Calculated properties

PBEsol run on MnAuCu (I4mm) finished: density of states within about 0.2 eV of the Fermi level = 0.320 states/eV per atom, mean Fermi velocity = 7.066 10⁵ m/s, spin polarisation near the Fermi level = -1.86 %, shear modulus (Hill average) = 35.85 GPa, Young's modulus (Hill average) = 99.63 GPa, elastic constant C11 = 157.2 GPa
BEEF-vdW run on orthorhombic Fe₂Pd₇ (Fmmm), spin polarization neglected (remark: doubtful: it includes the strain energy of another functional's geometry) finished: energy relative to the ferromagnetic start = 1371 meV per Fe atom
PET-OMat-S (machine-learned potential) run on rhombohedral TiWCo₉Cu (R3m) finished: volume = 11.5 Å³ per atom
r2SCAN+rVV10 run on trigonal LaNiO₆I (P312) finished: computed band gap = 2.29 eV
HSE06 run on tetragonal Ca₄Ti₃O₁₀ (I4/mmm), under 10 GPa pressure finished: change in volume = -4.979 %
HSE06+D3(BJ) run on rhombohedral ordered WS₁.₅Se₀.₅ (R3m), ordered R3m structure with 15% unlike-atom pairs finished: computed smallest direct gap = 1.416 eV
r2SCAN run on orthorhombic TaNiGa (Cmcm), biaxially strained by -3% in the (010) plane finished: lattice constant a = 3.848 Å, lattice constant b = 11.38 Å, lattice constant c = 3.802 Å, density = 12.34 g/cm³, mean distance to the nearest neighbour = 2.509 Å, shortest distance from Ta to its first shell of neighbours = 2.579 Å
MACE-MPA-0 (machine-learned potential) run on HfTa4C4P (I4/mmm) finished: volume = 12.2 Å³ per atom
r2SCAN run on tetragonal BaGe₂As₂ (P4₂mc) finished: energy of formation = -0.63 eV per atom
DSH run on triclinic C₁₃H₁₂N₂O₂ (P1̄), under 1 GPa pressure finished: computed smallest direct gap = 5.160 eV
PBEsol run on tetragonal OsSn₂ (I4/mcm), under uniaxial strain of +3% in the [100] direction, other dimensions fixed finished: density of states within about 0.2 eV of the Fermi level = 0.856 states/eV per atom, energy relative to the unstrained cell = 13.06 meV/atom, uniaxial stress, positive in tension = 6.823 GPa
PET-OMat-S (machine-learned potential) run on Pd6In (R-3) finished: energy of formation = -0.15 eV per atom
r2SCAN run on monoclinic PtNiGe₂ (Pm) finished: lattice constant a = 6.011 Å, lattice constant b = 3.582 Å, lattice constant c = 11.09 Å, density = 11.10 g/cm³, mean distance to the nearest neighbour = 2.406 Å, β of the conventional cell = 90.03 °
r2SCAN run on Cu6MgGe (Cmmm), Cmmm order finished: density of states within about 0.4 eV of the Fermi level = 0.245 states/eV per atom, energy relative to the P4/mmm order = 7.961 meV/atom
PBEsol+DMFT run on tetragonal V₄FeTe₄ (I4/m) finished: largest lasting moment of a d shell in the paramagnet = 1.871 μB, largest instantaneous moment of a d shell = 2.282 μB
LDA run on cubic ScIr₂In (Fm3̄m) finished: density of states within about 0.2 eV of the Fermi level = 0.176 states/eV per atom, mean Fermi velocity = 4.488 10⁵ m/s
PBEsol run on RbAg3Br6 (Cmmm) finished: volume = 29.6 Å³ per atom
GLLB-SC run on rhombohedral NaCdI₃ (R3̄), biaxially strained by +2% in the (0001) plane finished: hole mass (harmonic mean over directions) = 1.634 m_e
PET-OMAD-S (machine-learned potential) run on orthorhombic Ca₂LaAuSe₄ (Cmmm) (remark: without LO-TO splitting) finished: top optical phonon = 238 cm⁻¹
PBEsol run on tetragonal Nb₂Ir₂In (P4/mbm) finished: energy of formation = -0.41 eV per atom
r2SCAN run on B19 TiPt (Pmma), +1.5% uniaxial strain along [010] finished: lattice constant a = 4.584 Å, lattice constant b = 2.805 Å, lattice constant c = 4.845 Å, density = 12.96 g/cm³, mean distance to the nearest neighbour = 2.740 Å, shortest distance from Pt to its first shell of neighbours = 2.740 Å [lab value: TiPt (Pmma): a = 4.59 Å (powder, X-ray diffraction, on the paper's own axes)]
PET-MAD-S 1.6+D3(BJ) (machine-learned potential) run on trigonal PoSbBr (P3m1) finished: lowest optical phonon at the zone centre (negative if imaginary) = 62.18 cm⁻¹
OFR2 run on orthorhombic VClBr₃ (Pmn2₁), under 2 GPa pressure finished: density of states within about 0.2 eV of the Fermi level = 0.831 states/eV per atom, spin polarisation near the Fermi level = 100 %, largest spin moment on one atom = 1.042 μB
PBEsol run on IrInS4 (P2/m) finished: energy of formation = -0.44 eV per atom
GAM run on monoclinic AuCu₂GaS₄ (C2) finished: density of states within about 0.4 eV of the Fermi level = 0.619 states/eV per atom
PET-OMat-S (machine-learned potential) run on orthorhombic La₂NiSb (Pnma) finished: energy of formation = -0.82 eV per atom
r2SCAN run on Sr4PbS5 (I4/m) finished: energy of formation = -2.11 eV per atom
PBEsol run on rhombohedral Pd₃In₂Sn₃ (R3̄m) finished: volume = 19.9 Å³ per atom
r2SCAN+D3(BJ) run on monoclinic HfZrS₃Se (Cm) finished: computed band gap = 1.11 eV
LDA run on Zr2Ir2Al3Ga (Cm), +1% biaxial strain in the (010) plane finished: density of states within about 0.2 eV of the Fermi level = 0.480 states/eV per atom
PBEsol run on GdTaO4 (P2/c) finished: energy of formation = -3.31 eV per atom
PBEsol run on tetragonal MnFe₂CoNi (P4mm) (remark: doubtful) finished: energy of formation = 0.01 eV per atom